Computed values

| Compound | Space group | System | Functional | Theoretical VBM–CBM gap [eV] | experiment |
|---|---|---|---|---|---|
| ordered Mg<sub>0.25</sub>Zn<sub>0.75</sub>O | Cm | - | PBEsol+D3(BJ) | 1.4 | Mg0.25Zn0.75O (alloy, wurtzite, P63mc): band gap = 3.8 eV (film, 300 K, optical absorption) |
| KInP2S7 | C2 | -2.25% biaxial strain in the (001) plane | PBE | 2.0 | - |
| PbCaTi2O6 | P4/mmm | - | LDA | 1.7 | - |
| TiSnS2Se2 | P3m1 | - | LAK | 0.3 | - |
| Al<sub>5</sub>Ni<sub>2</sub>IrRu<sub>2</sub> | P4mm | +2.25% biaxial strain in the (001) plane | PBE | 0.0 | - |
| CoI2 | P-3m1 | at 0.5 GPa | rev-vdW-DF2 | 0.0 | - |
| I-gold(I) bromide | I4<sub>1</sub>/amd | - | r2SCAN | 2.1 | - |
| Al<sub>2</sub>RhRu | P2/m | P4/mmm order | PBE | 0.0 | - |
| ordered Sn<sub>0.5</sub>Ge<sub>0.25</sub>Si<sub>0.25</sub>O<sub>2</sub> | C2/m | - | PBEsol | 1.7 | - |
| Li2TaSbO6 | R3 | - | LDA | 2.9 | - |
| ordered Ga<sub>0.8</sub>Al<sub>0.2</sub>Sb | Imm2 | - | optB88-vdW | 0.0 | Ga0.8Al0.2Sb (alloy, F-43m): band gap = 0.94 eV (300 K, cast ingot, p-type 8.6e17 to 2.8e18 cm-3, optical) |
| CdI2 | - | sheet | HSE06@PBE | 3.4 | - |
| NbTa<sub>2</sub>PS<sub>10</sub> | Pmm2 | at 1.5 GPa | PBEsol | 0.0 | - |
| ordered PdGe<sub>0.5</sub>Si<sub>0.5</sub> | Pmn2<sub>1</sub> | -2% biaxial strain in the (010) plane | PBE | 0.0 | - |
| alpha-LiGaO2 | R-3m | +2.4% uniaxial strain along [11-20] | PBEsol | 3.8 | unstrained LiGaO2 (Pna21): band gap = 5.2 eV |
| cubic potassium aluminate | - | - | HSE06@PBE | 4.5 | - |